DFT results

- RbLuF4 (space group #166): GGA-PBEsol D_calc 5.72 g cm⁻³
- K2NaYBi2 (space group #115): r2SCAN+rVV10 average volume per atom 37 Å³ per atom
- MgGe(OH)6 (space group #1): r2SCAN+U+rVV10 calculated electronic band gap 5.4 eV
- AgReO4 (space group #63): r²SCAN magnetic moment per atom 0.0 μB per atom
- EuNi5 (space group #191): GGA-PBE largest atomic magnetic moment 6.51 μ_B, magnetic polarization J 0.62 T, unsigned degree of spin polarisation at EF 83 %
- LiTiNiAl (space group F-43m): GGA-PBE D_calc 4.45 g cm⁻³, energy above the convex hull of competing phases -47 meV/atom, cohesive energy per atom 4.24 eV atom⁻¹
- Sr2ScOsO6 (space group Cmc21): r²SCAN magnetic moment per atom 0.0 μB per atom
- ZnFe(CO3)2 (space group R-3): r2SCAN+U largest atomic magnetic moment 3.51 μ_B, magnetic polarization J 0.00 T, energetic preference for ferromagnetism over the lowest-lying alternative ordering -1 meV per magnetic atom
- CsKH2 (space group #164): r2SCAN+rVV10 calculated electronic band gap 2.9 eV
- Rb(HF)F·H2O (space group Cc): r2SCAN+rVV10 D_calc 2.93 g cm⁻³, cohesive energy per atom 3.62 eV atom⁻¹
- Ba3Au2O6 (space group C2/m): r2SCAN+rVV10 calculated electronic band gap 1.9 eV
- TiMn5Ga3Sn (space group #6): r2SCAN+rVV10 largest atomic magnetic moment 3.58 μ_B, magnetic polarization J 1.18 T, unsigned degree of spin polarisation at EF 24 %, energetic preference for ferromagnetism over the lowest-lying alternative ordering 4 meV per magnetic atom
- BaAlF5 (space group #19): r²SCAN high-frequency dielectric constant ε∞ (r2SCAN) 2.17
- GdWB3 (space group #11): r²SCAN average volume per atom 12 Å³ per atom
- KHSO4 (space group #19): r²SCAN average volume per atom 14 Å³ per atom [measured: KHSO4 (Pbca): volume = 13.95 Å³/atom (diffraction)]
- K5NaO2Br2 (space group #38): HSE calculated lowest direct bandgap 2.50 eV
- Co2TaWO8 (space group P2): r2SCAN+U magnetic moment per atom 0.0 μB per atom
- KY2FeS5 (space group #156): r²SCAN energetic preference for ferromagnetism over the lowest-lying alternative ordering -327 meV per magnetic atom
- Cs2VO2(AsO4) (space group #11): r²SCAN D_calc 4.17 g cm⁻³, energy above the convex hull of competing phases -11 meV/atom, cohesive energy per atom 4.71 eV atom⁻¹
- Cs3CrF5 (space group #127): r2SCAN+U formation energy per atom -2.9 eV atom⁻¹
- LiMn3O4 (space group #121): r2SCAN+U formation energy per atom -2.0 eV atom⁻¹
- NaAuF4 (space group #84): HSE calculated electronic band gap 4.9 eV
- CuS2Cl6 (space group #2): r2SCAN+rVV10 formation energy per atom -0.4 eV atom⁻¹
- Mn2CoCuSb2 (space group #160): r²SCAN average volume per atom 17 Å³ per atom
- KMn2VS4 (space group #3): r2SCAN+rVV10 D_calc 2.65 g cm⁻³, energy above the convex hull of competing phases 139 meV/atom, cohesive energy per atom 4.26 eV atom⁻¹
- VCoNi2 (space group I4/mmm): r²SCAN D_calc 8.59 g cm⁻³, energy above the convex hull of competing phases 32 meV/atom, cohesive energy per atom 4.82 eV atom⁻¹
- YTa2Os3 (space group P4/mmm): r²SCAN largest atomic magnetic moment 0.21 μ_B, magnetic polarization J 0.00 T, unsigned degree of spin polarisation at EF 0.0 %, energetic preference for ferromagnetism over the lowest-lying alternative ordering -12 meV per magnetic atom
- Na3MgF5 (space group #193): r²SCAN D_calc 3.02 g cm⁻³, cohesive energy per atom 4.17 eV atom⁻¹
- Cs3AgS2 (space group R-3c): r2SCAN+rVV10 D_calc 3.99 g cm⁻³, energy above the convex hull of competing phases -21 meV/atom, cohesive energy per atom 3.01 eV atom⁻¹
- LiBeN (space group #187): r2SCAN+rVV10 compression modulus 73 GPa
- FeAuF6 (space group #148), start: HSE06: G0W0@HSE06 QP energy gap Eg from HSE06-based G0W0 4.06 eV, smallest same-spin direct gap from G0W0 on top of HSE06 5.12 eV, CBM exchange splitting (G0W0, HSE06 starting point) 1.52 eV, valence band edge spin splitting (HSE06+G0W0) 1.05 eV
- Hg4SiO4 (space group #88): r²SCAN D_calc 8.31 g cm⁻³, energy above the convex hull of competing phases 84 meV/atom, cohesive energy per atom 3.12 eV atom⁻¹